{"compound": "TaNbMo2", "space_group": "Pmmm", "method": "DFT (r2SCAN)", "unit cell dimension a [Å]": 3.216, "length of lattice vector b [Å]": 4.470, "unit-cell parameter c [Å]": 4.640, "ρ [g/cm3]": 11.60, "average nearest-neighbor distance [Å]": 2.753, "shortest center-to-vertex distance in the Nb coordination polyhedron [Å]": 2.753}
{"compound": "AlB5N3As3", "space_group": "Amm2", "method": "r2SCAN+rVV10", "remark": "doubtful: two programs disagree under rev-vdW-DF2", "unit cell dimension a [Å]": 6.814}
{"compound": "Mo8Ta", "space_group": "#139", "system": "under 6 GPa", "method": "DFT (r2SCAN)", "unit cell dimension a [Å]": 9.438, "unit-cell parameter c [Å]": 3.148, "ρ [g/cm3]": 11.23, "average nearest-neighbor distance [Å]": 2.702, "shortest center-to-vertex distance in the Mo coordination polyhedron [Å]": 2.677, "maximum first-shell bond length around molybdenum [Å]": 2.749}
{"compound": "Ga2In2ScN5", "space_group": "#160", "method": "hybrid DFT (HSE06)", "unit cell dimension a [Å]": 3.372, "unit-cell parameter c [Å]": 41.54, "ρ [g/cm3]": 5.895, "average nearest-neighbor distance [Å]": 2.030}
{"compound": "IrSeBr", "space_group": "#59", "system": "under 3 GPa", "method": "r2SCAN+D3(BJ)", "unit cell dimension a [Å]": 3.690, "length of lattice vector b [Å]": 4.847, "unit-cell parameter c [Å]": 7.231, "ρ [g/cm3]": 9.016, "average nearest-neighbor distance [Å]": 2.468, "shortest center-to-vertex distance in the Se coordination polyhedron [Å]": 2.440}
{"compound": "Cr2Ti2N3", "space_group": "#139", "method": "DFT (r2SCAN)", "unit cell dimension a [Å]": 4.129, "unit-cell parameter c [Å]": 7.951, "ρ [g/cm3]": 5.922, "average nearest-neighbor distance [Å]": 1.987, "shortest center-to-vertex distance in the Cr coordination polyhedron [Å]": 1.988, "maximum first-shell bond length around chromium [Å]": 2.065}
{"compound": "CdZnTiSe4", "space_group": "I-4", "method": "DFT (r2SCAN)", "unit cell dimension a [Å]": 5.799, "unit-cell parameter c [Å]": 11.14, "ρ [g/cm3]": 4.802, "average nearest-neighbor distance [Å]": 2.448}
{"compound": "Ni2Pd4Cu3In3", "space_group": "P3m1", "method": "DFT (r2SCAN)", "unit cell dimension a [Å]": 4.364, "unit-cell parameter c [Å]": 10.69, "ρ [g/cm3]": 10.15, "average nearest-neighbor distance [Å]": 2.584}
{"compound": "Mo3Nb2Se10", "space_group": "#8", "method": "r2SCAN+D3(BJ)", "unit cell dimension a [Å]": 12.95, "length of lattice vector b [Å]": 3.366, "unit-cell parameter c [Å]": 15.03, "ρ [g/cm3]": 6.679, "average nearest-neighbor distance [Å]": 2.542, "β (conventional cell) [°]": 106.4}
{"compound": "Y6P2SbAs3", "space_group": "#8", "method": "DFT (r2SCAN)", "unit cell dimension a [Å]": 21.50, "length of lattice vector b [Å]": 4.119, "unit-cell parameter c [Å]": 7.157, "ρ [g/cm3]": 5.234, "average nearest-neighbor distance [Å]": 2.884, "β (conventional cell) [°]": 109.4}
{"compound": "K3Ag2AuAs2", "space_group": "C2/m", "system": "-1.2% biaxial strain in the (001) plane", "method": "DFT (r2SCAN)", "unit cell dimension a [Å]": 10.42, "length of lattice vector b [Å]": 5.864, "unit-cell parameter c [Å]": 8.015, "ρ [g/cm3]": 5.199, "average nearest-neighbor distance [Å]": 2.885, "shortest center-to-vertex distance in the As coordination polyhedron [Å]": 2.522}
{"compound": "Fe3CoPdMn", "space_group": "P3m1", "method": "DFT (r2SCAN)", "unit cell dimension a [Å]": 4.132, "unit-cell parameter c [Å]": 5.178, "ρ [g/cm3]": 8.410, "average nearest-neighbor distance [Å]": 2.471, "shortest center-to-vertex distance in the Mn coordination polyhedron [Å]": 2.549, "maximum first-shell bond length around manganese [Å]": 3.055}
{"compound": "SnPt5Sb", "space_group": "#123", "system": "under 6 GPa", "method": "DFT (r2SCAN)", "unit cell dimension a [Å]": 3.971, "unit-cell parameter c [Å]": 7.608, "ρ [g/cm3]": 16.83, "average nearest-neighbor distance [Å]": 2.707, "shortest center-to-vertex distance in the Sn coordination polyhedron [Å]": 2.808, "maximum first-shell bond length around tin [Å]": 2.835}
{"compound": "Rh4AlHf5", "space_group": "#123", "system": "under 4.5 GPa", "method": "DFT (r2SCAN)", "unit cell dimension a [Å]": 3.322, "unit-cell parameter c [Å]": 15.35, "ρ [g/cm3]": 13.04, "average nearest-neighbor distance [Å]": 2.792, "shortest center-to-vertex distance in the Al coordination polyhedron [Å]": 2.848, "maximum first-shell bond length around aluminum [Å]": 3.322}
{"compound": "SnAlRu3Y", "space_group": "#194", "system": "biaxially strained by +3.6% in the (0001) plane", "method": "DFT (r2SCAN)", "unit cell dimension a [Å]": 5.783, "unit-cell parameter c [Å]": 7.871, "ρ [g/cm3]": 7.834, "average nearest-neighbor distance [Å]": 2.707, "shortest center-to-vertex distance in the Y coordination polyhedron [Å]": 3.339, "maximum first-shell bond length around yttrium [Å]": 3.498}
{"compound": "Co2NbTa", "space_group": "#11", "method": "DFT (r2SCAN)", "unit cell dimension a [Å]": 4.986, "length of lattice vector b [Å]": 3.927, "unit-cell parameter c [Å]": 6.061, "ρ [g/cm3]": 11.51, "average nearest-neighbor distance [Å]": 2.526, "β (conventional cell) [°]": 107.7}
{"compound": "Rb2TeSeS4", "space_group": "#1", "method": "hybrid DFT (HSE06)", "unit cell dimension a [Å]": 6.332, "length of lattice vector b [Å]": 6.260, "unit-cell parameter c [Å]": 7.360, "ρ [g/cm3]": 3.221, "average nearest-neighbor distance [Å]": 2.464, "shortest center-to-vertex distance in the Te coordination polyhedron [Å]": 2.628}
{"compound": "IrGe", "space_group": "#62", "method": "DFT (r2SCAN)", "unit cell dimension a [Å]": 5.565, "length of lattice vector b [Å]": 3.581, "unit-cell parameter c [Å]": 6.280, "ρ [g/cm3]": 14.06, "average nearest-neighbor distance [Å]": 2.478, "measured": "a = 5.6, b = 3.494, c = 6.287 Å (295 K, powder X-ray diffraction, on the paper's own axes)"}
{"compound": "ferroelectric thiourea (CH4N2S)", "system": "under 4 GPa", "method": "HSE06+D3", "unit cell dimension a [Å]": 8.056, "length of lattice vector b [Å]": 5.297, "unit-cell parameter c [Å]": 6.635, "ρ [g/cm3]": 1.786, "average nearest-neighbor distance [Å]": 1.136, "shortest center-to-vertex distance in the N coordination polyhedron [Å]": 1.009, "measured": "CH4N2S (Pmc21): a = 8.519 Å (123 K, diffraction, on the paper's own axes)"}
{"compound": "Sn2Si4GeC", "space_group": "#6", "method": "DFT (r2SCAN)", "unit cell dimension a [Å]": 6.727, "length of lattice vector b [Å]": 3.900, "unit-cell parameter c [Å]": 6.793, "ρ [g/cm3]": 4.317, "average nearest-neighbor distance [Å]": 2.204, "β (conventional cell) [°]": 110.3}
{"compound": "InAl2Fe9", "space_group": "#164", "method": "DFT (PBEsol)", "unit cell dimension a [Å]": 5.174, "unit-cell parameter c [Å]": 6.320, "ρ [g/cm3]": 7.608, "average nearest-neighbor distance [Å]": 2.545}
{"compound": "Al3Ga5Se7S", "space_group": "#156", "system": "under 1.5 GPa", "method": "HSE06+D3", "unit cell dimension a [Å]": 3.697, "unit-cell parameter c [Å]": 31.61, "ρ [g/cm3]": 4.502, "average nearest-neighbor distance [Å]": 2.422, "shortest center-to-vertex distance in the Se coordination polyhedron [Å]": 2.420, "maximum first-shell bond length around selenium [Å]": 2.439}
{"compound": "VMgO3", "space_group": "#148", "system": "spin-unpolarized", "method": "DFT (r2SCAN)", "unit cell dimension a [Å]": 4.946, "unit-cell parameter c [Å]": 13.90, "ρ [g/cm3]": 4.170, "average nearest-neighbor distance [Å]": 1.876}
{"compound": "Nb3TiCN3", "space_group": "#160", "method": "DFT (r2SCAN)", "unit cell dimension a [Å]": 3.109, "unit-cell parameter c [Å]": 30.46, "ρ [g/cm3]": 7.437, "average nearest-neighbor distance [Å]": 2.161, "shortest center-to-vertex distance in the Ti coordination polyhedron [Å]": 2.089, "maximum first-shell bond length around titanium [Å]": 2.201}
{"compound": "Ga2Ni2LaMg", "space_group": "#164", "system": "biaxially strained by +0.8% in the (0001) plane", "method": "DFT (r2SCAN)", "unit cell dimension a [Å]": 4.236, "unit-cell parameter c [Å]": 7.012, "ρ [g/cm3]": 6.401, "average nearest-neighbor distance [Å]": 2.603, "shortest center-to-vertex distance in the Mg coordination polyhedron [Å]": 2.645, "maximum first-shell bond length around magnesium [Å]": 2.836}
{"compound": "Pt3Fe", "space_group": "#139", "system": "biaxially strained by +0.75% in the (001) plane", "method": "DFT (PBEsol)", "unit cell dimension a [Å]": 3.885, "unit-cell parameter c [Å]": 7.631, "ρ [g/cm3]": 18.48, "average nearest-neighbor distance [Å]": 2.723, "shortest center-to-vertex distance in the Pt coordination polyhedron [Å]": 2.723, "maximum first-shell bond length around platinum [Å]": 2.747, "measured": "unstrained Pt3Fe (isoferroplatinum, Pm-3m): density 18.41 g/cm³ (calculated from X-ray cell)"}
{"compound": "CSe2", "space_group": "#167", "system": "under 1 GPa", "method": "HSE06+D3", "unit cell dimension a [Å]": 12.26, "unit-cell parameter c [Å]": 15.76, "ρ [g/cm3]": 3.300, "average nearest-neighbor distance [Å]": 1.685}
{"compound": "Fe8Pt6CoPd", "space_group": "P-1", "system": "at 20 GPa", "method": "DFT (r2SCAN)", "unit cell dimension a [Å]": 4.399, "length of lattice vector b [Å]": 6.924, "unit-cell parameter c [Å]": 6.962, "ρ [g/cm3]": 14.70, "average nearest-neighbor distance [Å]": 2.469, "shortest center-to-vertex distance in the Pt coordination polyhedron [Å]": 2.464}
{"compound": "Hf3S4Te2", "space_group": "#164", "method": "r2SCAN+D3(BJ)", "unit cell dimension a [Å]": 3.722, "unit-cell parameter c [Å]": 18.66, "ρ [g/cm3]": 6.818, "average nearest-neighbor distance [Å]": 2.611}
{"compound": "Sc3Y5As2P6", "space_group": "#166", "method": "DFT (r2SCAN)", "unit cell dimension a [Å]": 7.910, "unit-cell parameter c [Å]": 19.36, "ρ [g/cm3]": 4.346, "average nearest-neighbor distance [Å]": 2.769}
{"compound": "Co2Ni3Si10", "space_group": "Immm", "system": "+2.4% biaxial strain in the (001) plane", "method": "DFT (r2SCAN)", "unit cell dimension a [Å]": 3.865, "length of lattice vector b [Å]": 5.460, "unit-cell parameter c [Å]": 18.57, "ρ [g/cm3]": 4.870, "average nearest-neighbor distance [Å]": 2.299, "shortest center-to-vertex distance in the Si coordination polyhedron [Å]": 2.277}
{"compound": "AlIn3Sr4", "space_group": "#25", "method": "DFT (r2SCAN)", "unit cell dimension a [Å]": 4.450, "length of lattice vector b [Å]": 4.890, "unit-cell parameter c [Å]": 12.78, "ρ [g/cm3]": 4.312, "average nearest-neighbor distance [Å]": 3.228, "shortest center-to-vertex distance in the Al coordination polyhedron [Å]": 2.962}